First-principles data

Crystal	Symmetry	Theory	Remark	Result	experimental value
LiCa3OsO6 (lithium calcium osmium oxide)	R-3c	HSE06+D3	-	lattice constant a 9.150 Å; lattice constant c 10.598 Å	a = 9.274, c = 10.78 Å (290 K, diffraction)
AgPd(IO3)3	P-1	HSE06	it relaxed far from the starting structure	lattice constant a 7.581 Å; lattice constant b 8.373 Å; lattice constant c 8.429 Å; cell angle α 63.76 degrees; cell angle β 78.23 degrees; cell angle γ 83.70 degrees	-